Calculated properties

intermetallic RhPd₃ (I4/mmm, #139) / vdW-DF2 / total magnetic moment per atom 0.57 μB/atom
Mg2Ga (P-62m) / rSCAN (remark: doubtful: it includes the strain energy of another functional's geometry) / enthalpy of formation -0.16 eV/atom [measured: Mg2Ga (P-62c): formation enthalpy = -27.2 kJ/mol, or -0.0941 eV/atom (derived from measured fusion and liquid mixing enthalpies, fusion and mixing calorimetry)]
CuYS₂ (copper yttrium sulfide) (Pnma, #62) / HISS / theoretical min. direct gap 2.693 eV
intermetallic TaRh₂ (Cmmm, #65), (001) plane strained biaxially by +1.6% / hybrid DFT (HSE06) / density of states within about 0.2 eV of the Fermi energy 0.309 states/eV per atom / strain energy per atom 9.770 meV per atom / ⟨σ∥⟩ (tension positive) 6.402 GPa
Si₂GeSn (P3m1, #156), 0.5 GPa / OFR2 / atomic volume 23.6 A^3/atom
intermetallic Cr₅Al (P4/mmm, #123) / DFT-PBEsol (remark: doubtful) / total magnetic moment per atom 0.41 μB/atom
Ca3NBi (P63/mmc), on the lattice of Ca3NSb / DFT-PBEsol / lowest optical phonon frequency at Γ (imaginary shown as negative) 54.35 cm⁻¹
Sc₂TeS (P6₃/mmc, #194) / DFT-PBEsol / intrinsic resistivity at 300 K 28.4 μΩ cm
2H-AgAlO₂ / DFT (r2SCAN) / G_Hill 64.83 GPa / polycrystalline Young's modulus (Hill) 173.2 GPa / relative total energy (R3̄m phase taken as zero) -0.05 meV per atom / polycrystalline Poisson's ratio ν (Hill average) 0.336
GaAlN2 (R-3m), at 12 GPa / PBEsol on HSE06 bands + SOC / directionally averaged electron mobility at 300 K 622.3 cm²/(V s) / μe,ab (300 K) 588.3 cm²/(V s) / c-axis component of the electron mobility tensor at 300 K 690.5 cm²/(V s) / μh (300 K, directional average) 48.11 cm²/(V s) / μh (⊥ c, 300 K) 48.53 cm²/(V s) / μh along c at 300 K 47.26 cm²/(V s) [measured: Al0.5Ga0.5N (alloy, P63mc): electron mobility = 74 cm²/(V s) (film, 4.4e+18 carriers per cm³, n-type, Si-In co-doped), electron mobility = 33.6 cm²/(V s) (film, doped, 1.4e+18 carriers per cm³, 295 K, Hall mobility, van der Pauw Hall effect); Al0.5Ga0.5N (alloy, wurtzite, P63mc): hole mobility = 2.7 cm²/(V s) (film, 2.2e+17 carriers per cm³, p-type, Mg-doped, on AlN/sapphire template)]
In₂GaAsSb₂ (P3m1, #156), (0001) plane strained biaxially by -1.5% / DFT (r2SCAN) / out-of-plane strain ε⊥ for the (0001) orientation 0.824 %
IrSiS (P2₁/c, #14) / DFT-PBEsol / low-frequency dielectric constant 18.9